Calculated properties

formula & space group & case & method & remark & volume [Å³ per atom] & measured \\
\hline
ordered InP₀.₅As₀.₅ & Pmc2₁ & - & GFN1-xTB (tight binding) & - & 27.3 & - \\
CdSiN2 & I-42d & at 8 GPa & r2SCAN meta-GGA & - & 11.4 & - \\
Hf₂SSe₂Te & P3m1 & - & rev-vdW-DF2 & - & 25.7 & - \\
InAl₂P₂Sb & Imm2 & - & revPBE0 & - & 25.0 & - \\
Cd₄Hg₂Se₄TeS & Cm & - & Stillinger-Weber (force field) & - & 28.2 & - \\
Mg4SiGeO8 & F-43m & - & MACE-MPA-0 (machine-learned potential) & - & 10.1 & - \\
Ti₆AgIn & Pm-3 & - & HSE06 hybrid DFT & - & 17.3 & - \\
TiRh₅ & Cmmm & - & HSE06 hybrid DFT & - & 13.7 & - \\
Cd3SnSe4 & Pm-3m & - & DFT (PBEsol) & - & 23.2 & - \\
KGeSb & P63mc & - & r2SCAN meta-GGA & - & 32.1 & - \\
InSnP & F-43m & - & HSE06 hybrid DFT & - & 27.3 & - \\
GaSH & P1 & - & HSE06+D3(BJ) & - & 18.3 & - \\
La₂NiAg & P4/mmm & - & r2SCAN meta-GGA & - & 24.8 & - \\
BaAgO4 & P-1 & - & HSE06 hybrid DFT & - & 16.0 & - \\
SiGeSb & P-3m1 & - & PET-OMAD-S (machine-learned potential) & doubtful: it relaxed to a cell whose proportions differ from the given one's by over 8% & 27.0 & - \\
Sc6AlGaSi4 & C2/m & -0.8% biaxial strain in the (001) plane & DFT (PBEsol) & - & 18.0 & - \\
Lu₂OSeF₂ & R-3m & (11-20) plane strained biaxially by -1% & r2SCAN meta-GGA & - & 14.6 & - \\
Ca2La4Sn2ON & I4/mmm & - & SevenNet-l3i5 (machine-learned potential) & - & 25.5 & - \\
Sr₃Bi₂Se₆ & R-3m & ε_[1-100] = -1%, uniaxial & r2SCAN+D3(BJ)-ATM & - & 29.8 & - \\
Ir₂CoNi & C2/m & ε_[100] = +1.5%, uniaxial & MACE-MPA-0 (machine-learned potential) & - & 13.1 & - \\
epsilon-titanium(II) oxide & - & - & HSE06 hybrid DFT & - & 10.1 & TiO (Fm-3m): volume = 9.11 Å³/atom (diffraction) \\
Sc₂In₂YN₅ & R3m & - & PET-OMat-S (machine-learned potential) & - & 12.7 & - \\
ZrPt2S2Te4 & P3m1 & - & rVV10 & - & 25.2 & - \\
3R-tantalum(IV) selenide & - & - & HSE06+D3(BJ) & - & 20.4 & TaSe2 (P63/mmc): volume = 21.67 Å³/atom (diffraction) \\